Simulation summary

formula & space group & case & functional & remark & result & observed \\
\hline
hexagonal Al2 B6 Mg1 & P6/mmm & - & DFT (r2SCAN) & - & formation enthalpy -0.1 eV/atom & - \\
monoclinic Pb1 Pd1 S4 & C2/m & - & DFT (LDA) & - & bulk modulus K 67 GPa & - \\
trigonal Ga1 Ge1 P1 & P3m1 & - & BLYP & - & cell volume per atom 23 Å^3/atom & - \\
monoclinic Ca1 Ge1 O8 P2 & C2/m & - & hybrid DFT (HSE06) & - & mean distance between the germanium site and the 6 closest atoms 1.874 Å & - \\
monoclinic Ag1 O3 Se1 & P2₁/m & - & hybrid DFT (HSE06) & - & calculated minimum direct energy gap 2.093 eV & - \\
cubic As4 Pb3 & P4̄3m & - & DFT (r2SCAN) & - & ρ_calc 7.180 g/cm^3; mean NN distance 2.745 Å; a 5.973 Å; mean distance between the lead site and the 4 closest atoms 2.745 Å & - \\
Ir2Al3 & I4/mmm & - & DFT (LDA) & - & N(E) within ~0.2 eV of EF 0.554 states/eV per atom & - \\
CdZn3S4 & Amm2 & +1.6% biaxial strain in the (001) plane & Stillinger-Weber (force field) & - & E_strained − E_unstrained 3.877 meV atom⁻¹; average of the two in-plane principal stresses (tension taken as positive) 1.843 GPa & - \\
ferroelectric lithium niobate & - & - & DFT (LDA) & doubtful: it includes the strain energy of another functional's geometry & formation enthalpy -2.9 eV/atom & formation enthalpy -1365.2 kJ/mol (hexagonal, 298 K) \\
rhombohedral Al1 Bi1 Cd1 Te1 & R3m & - & DFT (r2SCAN) & - & bulk modulus K 42 GPa & - \\
rhombohedral Al7 N3 P2 Sb2 & R3m & - & DFT (r2SCAN) & - & N(E) within ~0.4 eV of EF 0.188 states/eV per atom & - \\
KHI2 & C2/c & - & hybrid DFT (HSE06) & - & calculated band gap Eg 4.7 eV & - \\
hexagonal Ge1 Pd1 Ti1 & P6̄2m & - & r2SCAN+rVV10 & - & cell volume per atom 15 Å^3/atom & volume 15.52 Å³/atom (293 K, diffraction) \\
monoclinic sodium nickel oxide (NaNiO₂) & P2₁/c & +3% shear strain between [100] and [010] & PET-OMat-S (machine-learned potential) & without LO-TO splitting & maximum zone-center phonon frequency (no LO-TO splitting) 550 1/cm & - \\
tetragonal Ag1 Sc2 Zn1 & P4/mmm & - & PET-MAD-S 1.6 (machine-learned potential) & - & cell volume per atom 19 Å^3/atom & - \\
rhombohedral ordered Sn₀.₂₅Ge₀.₇₅ & R3m & -0.5% biaxial strain in the (0001) plane & optB88-vdW & - & N(E) within ~0.2 eV of EF 0.084 states/eV per atom; E_strained − E_unstrained 0.496 meV atom⁻¹; average of the two in-plane principal stresses (tension taken as positive) -0.618 GPa & - \\
NaZnAsO4 & I-4 & - & DFT-PBEsol & - & single-crystal elastic constant C33 29.64 GPa; single-crystal elastic constant C44 27.72 GPa; polycrystalline Poisson's ratio ν (Hill average) 0.298; vL (polycrystal) 3.866 km s⁻¹; vt (polycrystal) 2.075 km s⁻¹; elastic-constant Debye temperature TD 283.8 K & - \\
monoclinic Ca1 Hf1 K2 S4 & P2/m & - & QSGW & - & calculated band gap Eg 3.3 eV & - \\
cubic Al1 Li1 Pd1 Ti1 & F4̄3m & - & PET-OMAD-S (machine-learned potential) & - & lowest zone-centre optic mode frequency (negative when imaginary) 196.6 1/cm; average κL at 300 K 9.888 W m⁻¹ K⁻¹; isotropic average of the lattice thermal conductivity tensor at 300 K in the absence of isotopic disorder 10.37 W m⁻¹ K⁻¹ & - \\
BaSrCu2Sb2 & Imm2 & - & DFT (r2SCAN) & - & calculated band gap Eg 0.0 eV & - \\
Co5Al3 & Im-3m & - & hybrid DFT (HSE06) & - & magnetic moment per atom 0.9 μB/atom & - \\
tetragonal Si1 Ta1 Ti1 & P4/nmm & - & hybrid DFT (HSE06) & doubtful: the cell is unstable against strain in DFT & single-crystal elastic constant C11 190.6 GPa; single-crystal elastic constant C12 215.5 GPa; single-crystal elastic constant C13 86.38 GPa; single-crystal elastic constant C33 373.6 GPa; single-crystal elastic constant C44 78.83 GPa & - \\
trigonal Al2 In1 O6 Sc1 & P3̄m1 & - & DFT (r2SCAN) & - & hole effective mass (harmonic mean over directions) 1.589 m_0 & - \\
trigonal ordered Cd₀.₅Hg₀.₅S₀.₂₅Se₀.₇₅ & P3m1 & - & DFT-PBEsol & - & formation enthalpy -0.4 eV/atom & - \\